Calculations on L12 Pd3Lu with rev-vdW-DF2 yield a volume of 16.7 Å³ per atom. Measurements on it find a volume of 16.35 Å³/atom (diffraction).